Task: estimate the HSE06 hybrid DFT result for CdS$_3$Se$_3$Sn$_3$Zn$_2$ (space group Cm).
Answer: theoretical smallest direct gap 1.596 eV

Task: estimate the HSE06+D3 result for Br$_2$HfS$_2$ (space group C2/m) (biaxially strained by +4.5% in the (001) plane, cell otherwise fixed).
Answer: nearest-neighbor distance averaged over all atoms 2.432 Å, min. S–1NN distance 2.049 Å and longest S bond length in the first coordination shell 2.049 Å

Task: estimate the optPBE-vdW result for Ge$_2$Ni$_2$RuW (space group P4mm) (remark: doubtful: it includes the strain energy of another functional's geometry).
Answer: formation energy 0.06 eV per atom

Q: What does DFT (PBEsol) give for Cd$_6$S$_3$Se$_4$Sn (space group Cm) ((001) biaxial strain, ε = -1%)?
A: The electronic density of states near the Fermi level (within about 0.4 eV) is 0.082 states/eV per atom, the elastic strain energy is 1.805 meV atom⁻¹ and the average in-plane stress (tensile positive) is -1.198 GPa.

Task: estimate the DFT (PBEsol) result for MgPb3Se2Te2 (space group R3m).
Answer: electron band mass 0.20 m0

Task: estimate the HSE06+D3 result for C6FI2N3O6 (space group C2) (-1% uniaxial strain along [001]).
Answer: a 11.13 Å, cell parameter along the b axis 8.770 Å, cell length c 6.311 Å, crystallographic density D$_x$ 2.618 g cm⁻³, nearest-neighbor distance averaged over all atoms 1.372 Å and min. F–1NN distance 1.315 Å

Task: estimate the MACE-MPA-0 (machine-learned potential) result for Ca$_2$O$_8$Si$_3$ (space group C2/m).
Answer: lowest Γ-point phonon frequency excluding acoustic modes (imaginary reported as negative) 134.5 cm-1

Task: estimate the DFT (PBEsol) result for Al$_2$MgSe$_4$ (space group Ima2) (chemically ordered, C2).
Answer: hole conductivity effective mass (directional harmonic mean) 1.074 m0, G$_{VRH}$ 20.14 GPa, VRH Young's modulus 52.06 GPa, highest zone-center phonon frequency of the computed cell 406.6 cm-1, relative energy vs. P$\bar{4}$2m ordering 27.42 meV atom⁻¹ and Hill-averaged Poisson ratio 0.292

Task: estimate the HSE06 hybrid DFT result for Ag$_2$Al$_3$CoMo$_2$ (space group P4mm).
Answer: theoretical energy gap 0.00 eV

Task: estimate the DFT-LDA result for In$_7$N$_4$PSb$_2$ (space group R3m) (remark: doubtful: it includes the strain energy of another functional's geometry).
Answer: formation energy 0.03 eV per atom

Q: What does DFT-LDA give for Al5As4Sb (space group Imm2) (+2.4% biaxial strain in the (001) plane)?
A: The theoretical energy gap is 0.85 eV.

Task: estimate the PET-OMat-S (machine-learned potential) result for ordered CdS$_{0.75}$Te$_{0.25}$ (space group C2/m).
Answer: bulk modulus B 56 GPa

Q: What does SevenNet-0 (machine-learned potential) give for dinickel boride (space group I4/mcm)?
A: The formation energy is -0.31 eV per atom.
Experiment gives it a formation enthalpy of -63.8 kJ/mol (tetragonal, 298 K).

Q: What does MS-PBEl give for SSeSnZn (space group P6$_3$mc)?
A: The electron band mass is 0.45 m0.

Task: estimate the HSE06 hybrid DFT result for IrNi6Au (space group P4/mmm).
Answer: formation energy -0.07 eV per atom

Task: estimate the HISS+SOC result for ordered TaSe$_{0.75}$S$_{1.25}$ (space group Cm) (Cm ordering, 58% unlike pairs).
Answer: electronic density of states near the Fermi level (within about 0.4 eV) 0.358 states/eV per atom

Task: estimate the mBEEF result for Cr3PtN (space group P-4m2).
Answer: magnetization M 0.00 Bohr magnetons per atom

Task: estimate the rev-vdW-DF2 result for B19 PdTi (+1% uniaxial deformation along [001]).
Answer: theoretical energy gap 0.00 eV

Task: estimate the DFT (PBEsol) result for Ba$_2$MgO$_6$Se (space group Fm$\bar{3}$m) ((001) biaxial strain, ε = +1.2%).
Answer: volume 12.6 Å³ per atom

Q: What does r2SCAN meta-GGA give for Ca$_4$CoGa$_8$Ni$_3$ (space group Cm)?
A: The volume is 18.0 Å³ per atom.

Task: estimate the PET-OMat-S (machine-learned potential) result for AuLuS$_3$Sn (space group Cmcm).
Answer: bulk modulus B 43 GPa

Task: estimate the HSE06 hybrid DFT result for ordered ZnS$_{0.25}$Se$_{0.75}$ (space group Amm2) (-1.5% uniaxial deformation along [010]).
Answer: theoretical energy gap 2.53 eV

Task: estimate the MACE-MPA-0 (machine-learned potential) result for CdHgZn3Se5 (space group R3m).
Answer: volume 26.3 Å³ per atom

Q: What does r2SCAN meta-GGA give for Fr3Cs2AgSbP (space group R3m)?
A: The hole conductivity effective mass (directional harmonic mean) is 0.883 m0.

Task: estimate the r2SCAN meta-GGA result for Ti6CrSb2 (space group Amm2) (+1% uniaxial strain along [001]).
Answer: electronic density of states near the Fermi level (within about 0.2 eV) 0.985 states/eV per atom

Task: estimate the DFT (PBEsol) result for Pd$_5$Si$_2$ (space group C2/c) (pressure: 2 GPa).
Answer: electronic density of states near the Fermi level (within about 0.4 eV) 0.327 states/eV per atom

Q: What does r2SCAN+D3(BJ) give for GeSSe (space group P$\bar{4}$m2) (remark: doubtful: the cell is unstable against strain in DFT)?
A: The G$_{VRH}$ is 17.82 GPa, the VRH Young's modulus is 45.28 GPa, the elastic constant C$_{11}$ is 140.5 GPa, the elastic constant C$_{12}$ is -0.99 GPa, the elastic constant C$_{13}$ is 13.68 GPa and the elastic constant C$_{33}$ is 28.75 GPa.

Task: estimate the rVV10 result for HfCuGe (space group P63/mmc).
Answer: theoretical energy gap 0.00 eV

Q: What does r2SCAN meta-GGA give for BiTi$_2$ (space group I4/mmm)?
A: The volume is 20.5 Å³ per atom.

Task: estimate the r2SCAN meta-GGA result for 21R-SiC (space group R3m) (at 6 GPa).
Answer: volume 10.1 Å³ per atom
Experiment gives SiC (P3m1) at ambient pressure a volume of 10.33 Å³/atom (diffraction).

Q: What does r2SCAN+rVV10 give for SrCuO2 (space group Cmcm) (+2% uniaxial strain along [010], other dimensions held)?
A: The magnetization M is 0.25 Bohr magnetons per atom.

Task: estimate the r2SCAN+D3(BJ) result for C5H7N3O3 (space group P21/c) (at 6 GPa) (remark: without LO-TO splitting).
Answer: highest optical phonon frequency at Γ 3276 cm-1